Simulation summary

the CdMg₂O₄Zn(010) surface [#8] (thickness t = 5.1 Å) was studied in GGA-PBE, where its theoretical smallest direct gap equals 1.753 eV.
Within r²SCAN, the bcc Fe(001) surface [#229] (thickness t = 5.7 Å) is found to have a work function of 3.74 eV. When the (001) surface of Fe (Im-3m) is measured, the work function is 4.68 eV (bcc, single crystal, (001) face).
Within PBE+D3, the (010) surface of GeSi2N4 [P21/m] (5.9 Å film) is found to have an ionization energy of 6.19 eV.
cubic CdS [#216] was studied in PET-OMat-S+D3(BJ) (machine-learned potential), where its volume equals 25.2 Å³/atom. When it is measured, the volume is 24.81 Å³/atom (diffraction).
the Cu₂KO₄Rb(010) surface [#38] (thickness t = 4.7 Å) was studied in MACE-MPA-0+D3(BJ) (machine-learned potential), where its surface energy equals 0.36 J/m2.
AlGa₃Sb₄ [#215] was studied in PBE+D3, where its bulk modulus equals 51 GPa.
BrClNa₂ [#123] was studied in PET-OMat-S (machine-learned potential), where its volume equals 25.4 Å³/atom.
Within DFT-LDA, a sheet of In2SeS [Cm] (2 layers) is found to have a theoretical band gap of 0.95 eV.
The (001) surface of rock-salt TiN [Fm-3m] (10.6 Å film) was studied in GGA-PBE, where its work function equals 2.88 eV. In experiments on TiN (Fm-3m), the work function is 3.74 eV (approximate value).
A neutral Ti vacancy (site 4 of 5) in NiSi₈Ti₇ [#8] (cell size N_atoms = 32) was studied in GGA-PBE, where its mean outward shift of the defect site's first shell of neighbours equals -0.136 Å and its largest shift of a host atom equals 0.282 Å.
Within AM05, a neutral Hf vacancy in monoclinic HfO₂ [#14] (cell size N_atoms = 24) is found to have a net spin moment of the cell of 4 μB and a largest spin moment on one atom of 0.835 μB.
Within HSE06@PBE, the GaN(101̄0) surface (thickness t = 5.6 Å) is found to have a theoretical band gap of 2.95 eV. In the lab, bulk GaN (2H, P63mc) shows a band gap of 3.39 eV (direct).
Within GGA-PBE, the Mn₂NiZn(110) surface [#123] (thickness t = 4.1 Å) is found to have a work function of 4.07 eV.
the CdP₂Sn chalcopyrite(110) surface (thickness t = 8.3 Å) was studied in WC, where its ionization energy equals 5.25 eV.
Within AM05, Co₂Ni₃Si₁₀ [#71] (remark: doubtful: it includes the strain energy of another functional's geometry) is found to have an energy of formation of -0.56 eV/atom.
CNa₂O₃ [#12] was studied in r²SCAN, where its volume equals 11.2 Å³/atom. Experiment gives it a volume of 11.39 Å³/atom (110 K, diffraction).
Within GGA-PBEsol, the NiSiV(110) surface [#216] (thickness t = 5.7 Å) is found to have a net moment of 0.09 μB/atom.
Within GGA-PBE, the (100) surface of NbWO4 [Cmmm] (10.6 Å film) is found to have a density of states within about 0.2 eV of the Fermi level of 0.483 states/eV per atom.
Within PET-OMAD-S (machine-learned potential), the GeMgO₆Sc₂(010) surface [#14] (thickness t = 10.6 Å) is found to have a surface energy of 1.49 J/m2.
A 2D sheet of HfS₂Se₂Ti was studied in WC (remark: doubtful), where its density of states within about 0.4 eV of the Fermi level equals 0.161 states/eV per atom.
A Zr substitutional on Hf in HfIN [#166] (sublattice concentration 1/8) was studied in BLYP, where its theoretical widest gap near the Fermi level equals 0.845 eV and its theoretical gap between filled and empty levels equals 0.845 eV.
Within GGA-PBE, a neutral Te-on-In antisite in In2GaTe3 [Immm] (30-atom cell) is found to have a density of states within about 0.4 eV of the Fermi level of 0.429 states/eV per atom.
the SiTi(100) surface [#65] (thickness t = 5.4 Å) was studied in GGA-PBEsol, where its mean distance to the nearest neighbour equals 2.637 Å, its distance between the film's outermost nuclei equals 3.685 Å and its shortest distance between two atoms equals 2.631 Å.
Within GGA-PBE, a Li substitutional on Ru in Heusler AlRu₂Ti (sublattice concentration 1/16) (remark: doubtful: it includes the strain energy of another functional's geometry) is found to have a substitution energy of 0.88 eV.